Computed values

| Compound | Symmetry | System | Theory | Remark | Highest zone-center phonon frequency [cm⁻¹] | observed |
|---|---|---|---|---|---|---|
| NaAg3I4 | P-43m | - | DFT (PBEsol) | without LO-TO splitting | 160 | - |
| zirconium carbide | Fm-3m | using the NbC cell parameters | DFT (PBE) | without LO-TO splitting | 546 | - |
| ordered Mg0.75Cd0.25O | Pm-3m | (001) in-plane biaxial strain of +2% | DFT (PBEsol) | without LO-TO splitting | 602 | - |
| Al4SbPAs2 | Pm | -1% biaxial strain in the (001) plane | DFT (PBEsol) | without LO-TO splitting | 406 | - |
| β-tin nitride | - | - | PET-OMAD-S (machine-learned potential) | without LO-TO splitting | 755 | - |
| ordered Hg0.8Zn0.2S | R3m | - | Stillinger-Weber (force field) | without LO-TO splitting | 442 | - |
| ThP2C | R-3m | using the ThB2C cell parameters | MACE-MPA-0 (machine-learned potential) | without LO-TO splitting | 1718 | - |
| Ge2STe | Pm | +3% shear strain between [001] and [010] | CHGNet 0.3.0 (machine-learned potential) | without LO-TO splitting | 206 | - |
| BaPTe3 | P2_1/c | - | MACE-MPA-0 (machine-learned potential) | without LO-TO splitting | 382 | - |
| AgCuTl2S4 | I-4 | - | DFT (PBEsol) | without LO-TO splitting | 286 | - |
| ordered AlIn0.5Ga0.5Se3 | P-3m1 | - | PET-MAD-S 1.6 (machine-learned potential) | without LO-TO splitting | 381 | - |
| Sn3Bi2 | P-3m1 | - | DFT (PBEsol) | without LO-TO splitting | 106 | - |
| LiAgB2Ge2 | P-3m1 | - | PET-OMat-S (machine-learned potential) | without LO-TO splitting | 657 | - |
| ordered Sr0.5Ca0.5ZrO3 | P4/mmm | - | DFT (PBE) | without LO-TO splitting | 811 | - |
| SnC3O8 | C2 | - | SevenNet-l3i5+D3(BJ) (machine-learned potential) | without LO-TO splitting | 1205 | - |
| WGeSi | I4mm | P = 12 GPa | PET-OMat-S (machine-learned potential) | without LO-TO splitting | 380 | - |
| ScHf2Nb | Pmm2 | - | MACE-MPA-0 (machine-learned potential) | without LO-TO splitting | 169 | - |
| rock-salt KCl | Fm-3m | - | DFT (PBE) | without LO-TO splitting | 126 | highest zone-centre phonon 145.4 cm⁻¹ |
| ThY | Pm-3m | - | SevenNet-0 (machine-learned potential) | without LO-TO splitting | 70 | - |
| Co6FeNi7 | P4/mmm | - | MEAM (force field) | without LO-TO splitting | 300 | - |
| alpha-cristobalite silica | P4_12_12 | (001) in-plane biaxial strain of -0.75% | DFT (PBEsol) | without LO-TO splitting | 1181 | unstrained SiO2 (P41212): highest zone-centre phonon 1196 cm⁻¹ (powder, infrared spectroscopy) |
| IrNi3GeSi3 | Pm | - | SevenNet-0 (machine-learned potential) | without LO-TO splitting | 375 | - |
| GaAlN2 | P3m1 | -0.75% uniaxial strain along [0001] | DFT (PBE) | without LO-TO splitting | 695 | - |
| ordered Si0.5Ge0.5 | P-6m2 | (10-10) in-plane biaxial strain of -1.5% | MACE-MPA-0 (machine-learned potential) | without LO-TO splitting | 413 | Si0.5Ge0.5 (diamond-type random alloy, Fd-3m): highest zone-centre phonon 490 cm⁻¹ (film, 300 K, Raman scattering) |